DFT results

ZrTi2Co3Cu6 [Fmmm]; r²SCAN; mean atomic volume 12.4 Å³/atom
Co2PdPtNi8 [C2/m]; GGA-PBEsol; mean atomic volume 11.2 Å³/atom
ordered Sn0.75Si0.25O2 [P2/m]; GGA-PBEsol; mean atomic volume 11.0 Å³/atom
Pd4NiPt4 [I4/mmm]; GGA-PBEsol; mean atomic volume 14.4 Å³/atom
CdSbTe2Cl [C2/m]; r²SCAN; mean atomic volume 32.0 Å³/atom
TaSeTe [P3m1]; r2SCAN+D3(BJ); mean atomic volume 24.5 Å³/atom
Au2Ag3 [Immm]; r²SCAN; mean atomic volume 17.4 Å³/atom
TiWMoAl [F-43m]; r2SCAN+SOC; mean atomic volume 15.5 Å³/atom
TiNbSi [Ima2]; GGA-PBEsol; mean atomic volume 15.5 Å³/atom
Cu8Ti3 [C2/m]; EAM (force field); mean atomic volume 13.6 Å³/atom
RbWCl6 [R-3m]; r²SCAN; mean atomic volume 28.3 Å³/atom
ordered In0.5Ga0.5Se [P4/mmm]; GGA-PBEsol; mean atomic volume 22.4 Å³/atom
ordered K0.5Na1.5O [Imma]; optB88-vdW; mean atomic volume 18.8 Å³/atom
zinc-blende GaN [F-43m]; GGA-PBEsol; mean atomic volume 11.4 Å³/atom [lab value: GaN (P63mc): volume = 11.52 Å³/atom (diffraction)]
ordered Zr1.75Ti0.25O [P3m1]; r²SCAN; mean atomic volume 15.6 Å³/atom
Sc4Ni3PtCu4Sn4 [P-43m]; GGA-PBEsol; mean atomic volume 15.6 Å³/atom